Formula & Space group & System & experiment & Method & Remark & Result \\
\hline
ordered Mg$_{0.5}$Hg$_{0.5}$S & R3m & - & - & PBE+D3 & - & hole mass (harmonic mean over directions) 0.299 m_e; shear modulus (Hill average) 14.56 GPa; Young's modulus (Hill average) 40.37 GPa; elastic constant C11 84.83 GPa; elastic constant C12 50.85 GPa \\
Ga$_2$AlBN$_4$ & Pm & -3% biaxial strain parallel to (001) & - & rSCAN & doubtful & hole mass (harmonic mean over directions) 0.610 m_e \\
Zr$_3$W$_3$Al$_2$C$_4$ & P3m1 & - & - & SCAN & - & volume 13.6 Å³ per atom \\
Se$_3$Cl$_2$ & P2$_1$/c & ε_[100] = +2.4%, uniaxial & - & PBEsol+D3(BJ) & - & electron effective mass 0.88 electron masses \\
ordered Mg$_{0.5}$Zn$_{0.5}$O & P3m1 & under biaxial strain of +1.5% in the (0001) plane, other dimensions fixed & - & DFT (LDA) & - & mean distance to the nearest neighbour 1.972 Å; shortest distance from Zn to its first shell of neighbours 1.973 Å; longest distance from Zn to its first shell of neighbours 1.980 Å \\
Zn2SbBr & R3m, #160 & at the lattice parameters of Zn2AsBr & - & DFT (LDA) & - & density of states within about 0.2 eV of the Fermi level 0.151 states/eV per atom; mean Fermi velocity 4.512 10⁵ m/s \\
ordered NiSe$_{0.25}$Te$_{0.75}$ & P$\bar{3}$m1 & 25% unlike-species pairs, P$\bar{3}$m1 ordering & - & DFT-PBE & - & energy relative to the P-6m2 order 4.089 meV/atom \\
ordered Ge$_{0.2}$Si$_{0.8}$C & Cm & pressure: 4 GPa & - & DFT-PBE & - & hole mass (harmonic mean over directions) 0.473 m_e \\
ordered W$_{0.6}$Mo$_{0.4}$N & Cm & -0.5% biaxial strain parallel to (100) & - & DFT-r2SCAN & - & lattice constant a 7.596 Å; lattice constant b 2.845 Å; lattice constant c 9.908 Å; density 13.37 g/cm³; mean distance to the nearest neighbour 2.141 Å; shortest distance from N to its first shell of neighbours 2.122 Å \\
PtPd$_2$NiSi$_4$ & Pm & -1.5% biaxial strain parallel to (001) & - & DFT (LDA) & - & density of states within about 0.2 eV of the Fermi level 0.310 states/eV per atom; energy relative to the unstrained cell 5.191 meV/atom; mean in-plane stress, positive in tension -4.144 GPa \\
CuPt-ordered Ga2PAs & R3m & - & - & PBE+D3(BJ) & doubtful: it includes the strain energy of another functional's geometry & energy relative to the P3m1 order with 33% unlike pairs 0.057 meV/atom \\
L12 PtFe$_3$ & Pm$\bar{3}$m & - & ordered moment 2.7 μB (for Fe) & DFT-PBE & - & density of states within about 0.2 eV of the Fermi level 1.122 states/eV per atom; mean Fermi velocity 3.090 10⁵ m/s; spin polarisation near the Fermi level -60.99 %; largest spin moment on one atom 2.720 μB \\
CaPbTi$_2$O$_6$ & Amm2 & - & - & DFT-PBE & - & lowest optical phonon at the zone centre (negative if imaginary) 81.39 cm⁻¹; mean electronic relative permittivity 5.465; long-wavelength refractive index (mean over directions) 2.338 \\
TaW & R-3m & - & - & DFT-PBE & - & density 17.80 g/cm³; mean distance to the nearest neighbour 2.798 Å; lattice constant a 9.180 Å; lattice constant c 5.596 Å \\
MgFe$_4$As$_{10}$ & R3m & - & - & DFT-PBE & - & largest spin moment on one atom 2.390 μB \\
Ag4AuCuSn2 & Amm2 & - & - & DFT-r2SCAN & - & computed band gap 0.00 eV \\